Calculated properties

In the lab, Y3Ga5O12 (Ia-3d) shows an optical gap of 5.5 eV (295 K, absorption onset). Within DD-RSH-CAM with spin-orbit coupling, yttrium gallium garnet (Y3Ga5O12) (single point on the r2SCAN geometry) is found to have a theoretical bandgap energy of 6.78 eV.

the platinum selenide PtSe2 (P-3m1) was studied in r2SCAN0 (remark: it relaxed far from the starting structure), where its theoretical smallest direct band-gap energy Eg,dir equals 2.24 eV.